ScGaAl2N4 in P-42m (+0.75% shear strain between [001] and [100]) was studied in PBE0, where its calculated bandgap energy equals 5.1 eV.
Zr3VO8 in Pm-3m, no. 221 (under an applied pressure of 8 GPa) was studied in GGA-PBEsol, where its average volume per atom equals 10 Å³/atom.
KInF4 (potassium tetrafluoroindate) in I-4m2, no. 119 was studied in r²SCAN, where its average volume per atom equals 17 Å³/atom.
Within DFT-LDA, LiLaVAs2 in Pmmm (+3.6% biaxial strain in the (100) plane) (remark: doubtful) is found to have an energy difference ΔE with respect to the unstrained lattice of 14.65 meV per atom.
Sr3CaPtO6 in R-3c, no. 167 was studied in GGA-PBE, where its static εr equals 14.
Within vdW-DF-C09, MnBr2 in C2/m is found to have a calculated bandgap energy of 1.5 eV. In experiments on MnBr2 (P-3m1), the band gap is 5.1 eV (film, 2 layers, 1.7 K, scanning tunnelling spectroscopy).
alpha-tin(II) oxide was studied in PBE+D3(BJ) (remark: without LO-TO splitting), where its top zone-centre optical mode equals 454 cm-1.
TiO2 (titanium(IV) oxide) in P3221, no. 154 was studied in PET-OMAD-S+D3(BJ) (machine-learned potential), where its average volume per atom equals 19 Å³/atom. When TiO2 (P42/mnm) is measured, the volume is 10.39 Å³/atom (300 K, diffraction).